Calculated properties

* pyrochlore Lu2Ti2O7: PBEsol cell volume per atom 11.3 Å^3/atom
* PbSi5N8 (space group R-3m), +4.5% biaxial strain parallel to (0001): PET-OMat-S (machine-learned potential) cell volume per atom 10.3 Å^3/atom
* hexagonal GaN, +1% biaxial strain parallel to (0001): Stillinger-Weber (force field) cell volume per atom 11.6 Å^3/atom; vs observed: unstrained GaN (P63mc): volume 11.52 Å³/atom (diffraction)
* Li3Cd (space group Fm-3m): SCAN cell volume per atom 17.8 Å^3/atom
* Sr2PtO2S2 (space group Imm2), +0.5% uniaxial strain along [001]: MACE-MPA-0 (machine-learned potential) cell volume per atom 19.8 Å^3/atom
* Li2AuP (space group P63/mmc), +1.2% biaxial strain in the (0001) plane: MACE-MPA-0 (machine-learned potential) cell volume per atom 15.9 Å^3/atom
* Si8C5Ge3 (space group Pm): SevenNet-l3i5 (machine-learned potential) cell volume per atom 13.9 Å^3/atom
* rock-salt TiN (space group Fm-3m): PBE cell volume per atom 9.6 Å^3/atom; vs observed: volume 9.49 Å³/atom (diffraction)